compound, space group, method, formation energy from the elements [eV atom⁻¹], expt.
Sc2S2Te, Immm, PET-OMAD-S (machine-learned potential), -1.71, -
full-Heusler InNi2Ti, -, DFT (LDA), -0.41, "formation enthalpy = -0.2954 eV/atom (298 K, direct reaction calorimetry)"
BiNa2CsF6, R3, DFT-HSE06, -2.69, -
Al2AgNaS4, I-4, vdW-DF3-opt2, -1.10, -